DFT results

formula, symmetry, system, measured, functional, remark, result
Ga2Au2CaSr, P-3m1, -, -, HISS, -, lowest optical phonon at the zone centre (negative if imaginary) 59.24 cm⁻¹
Zr2LaKO6, Imm2, -, -, BEEF-vdW, doubtful, hole mass (harmonic mean over directions) 4.845 m_e
TaAlGe, P4/nmm, -, -, PET-OMAD-S (machine-learned potential), -, formation energy -0.24 eV per atom
AgZrBa, P4/nmm, -, -, HSE, -, bulk modulus 23 GPa
GaLiPdBa, R3m, -, -, GGA-PBEsol, -, formation energy -0.50 eV per atom
NiGdAs, P63/mmc, -, -, PBEsol+SOC, -, "density of states within about 0.2 eV of the Fermi level 0.370 states/eV per atom; largest spin moment on one atom 6.763 μB; largest orbital moment on one atom, in size 0.041 μB"
MoHf2SiC4, P3m1, +1.5% uniaxial strain along [1-100], -, r²SCAN, -, lattice constant a 3.376 Å; lattice constant c 11.24 Å; density 7.998 g/cm³; mean distance to the nearest neighbour 2.003 Å; shortest distance from C to its first shell of neighbours 1.889 Å; longest distance from C to its first shell of neighbours 2.208 Å
diamond (C), -, +3% biaxial strain in the (110) plane, "unstrained C (Fd-3m): volume = 5.67 Å³/atom (323 K, diffraction)", r²SCAN, -, volume 6.0 Å³ per atom
Ga2SrO4, P21/m, -, -, GGA-PBEsol, -, theoretical smallest direct gap 3.259 eV
AuRb2Cl, R-3m, -, -, SevenNet-0+D3(BJ) (machine-learned potential), doubtful: it relaxed to a cell whose proportions differ from the given one's by over 8%, formation energy -1.14 eV per atom
tetragonal scheelite BiVO4, I41/a, +3% biaxial strain in the (110) plane, -, r2SCAN+rVV10, -, theoretical band gap 2.56 eV
NiS, Fm-3m, -, NiS (phase not stated): bulk modulus = 156 GPa, PET-OMAD-S (machine-learned potential), -, bulk modulus 157 GPa
SnPd2Y, Fm-3m, at 7.5 GPa, -, r²SCAN, -, "density of states within about 0.2 eV of the Fermi level 0.465 states/eV per atom; mean Fermi velocity 5.355 10⁵ m/s; Drude plasma energy (mean over directions) 4.519 eV; resistivity times mean free path, ρλ (mean over directions) 14.29 10⁻¹⁶ Ω m²"
MnLa2O4, I4/mmm, -, -, GGA-PBEsol, -, volume 14.0 Å³ per atom
CdSnGeZnO4, Pm, -, -, r²SCAN, -, hole mass (harmonic mean over directions) 0.680 m_e; highest zone-centre vibration of the computed cell 617.0 cm⁻¹
K2LiTlI4, P2/m, -, -, PET-OMat-S (machine-learned potential), -, shear modulus (Hill average) 5.70 GPa; Young's modulus (Hill average) 14.53 GPa; Poisson's ratio (Hill average) 0.275; longitudinal speed of sound in a polycrystal 2.151 km/s; transverse speed of sound in a polycrystal 1.198 km/s; elastic Debye temperature 114.6 K